{"compound": "hexagonal intermetallic Ni₅Cu", "space_group": "P6̄m2, hexagonal", "system": "+0.75% biaxial strain in the (0001) plane", "method": "MEAM (force field)", "strain energy per atom [meV per atom]": 1.511, "average of the two in-plane principal stresses (tension taken as positive) [GPa]": 2.855}
{"compound": "tetragonal intermetallic Cr₂Co₃Cu", "space_group": "P4/mmm, tetragonal", "method": "PET-OMat-S (machine-learned potential)", "formation enthalpy [eV atom⁻¹]": 0.11}
{"compound": "orthorhombic intermetallic PtIrCu₂Al₂", "space_group": "Fmm2, orthorhombic", "method": "r2SCAN", "DOS within ~0.2 eV of EF [states/eV per atom]": 0.470}
{"compound": "monoclinic intermetallic FeIr₂", "space_group": "C2/m, monoclinic", "system": "spins parallel", "method": "TM", "largest local magnetic moment (spin contribution) [Bohr magnetons]": 2.351}
{"compound": "tetragonal Sc₄Sb₂PSe", "space_group": "P4/mmm, tetragonal", "system": "on the lattice of Sc4As2PSe", "method": "MS-PBEl", "DOS within ~0.2 eV of EF [states/eV per atom]": 0.238}
{"compound": "WMo2S6", "system": "sheet, +3% biaxial strain in its plane", "method": "PBEsol", "ionization potential (IP) [eV]": 5.76}
{"compound": "β-InSe", "space_group": "P63/mmc", "system": "+2% uniaxial strain along [0001]", "method": "rVV10", "remark": "without LO-TO splitting", "highest Γ-point phonon frequency [cm-1]": 212, "lab value": "unstrained InSe (P63/mmc): highest zone-centre phonon = 227 cm⁻¹ (micro-Raman at room temperature)"}
{"compound": "orthorhombic intermetallic TaCu₆Al₅", "space_group": "Cmmm, orthorhombic", "method": "LDA", "calculated band gap [eV]": 0.00}